Calculated properties

| Compound | Space group | Method | Shear modulus [GPa] | Young's modulus [GPa] | experiment |
|---|---|---|---|---|---|
| Zr8PdAs4Te8 | #166 | DFT (r2SCAN) | 33 | 83 | - |
| fcc Ce | - | DFT (r2SCAN) | 43 | 96 | shear modulus = 11.2 GPa (at room temperature, by ultrasonic pulse overlap, on a polycrystal); Ce (γ, fcc, Fm-3m): Young's modulus = 30 GPa (298 K) |
| Sn2ZnNa2As4 | #115 | r2SCAN+rVV10 | 25 | 64 | - |
| Sc2NbSi2 | P4/mbm | DFT (r2SCAN) | 87 | 209 | - |
| TaWSi3P | Amm2 | DFT (r2SCAN) | 163 | 387 | - |
| SnSeS | #156 | DFT (r2SCAN) | 16 | 39 | - |
| Hf2TaSe6 | P-31m | r2SCAN+rVV10 | 27 | 66 | - |
| Sr5Sc2Nb3Te5 | I4/mmm | DFT (PBEsol) | 22 | 57 | - |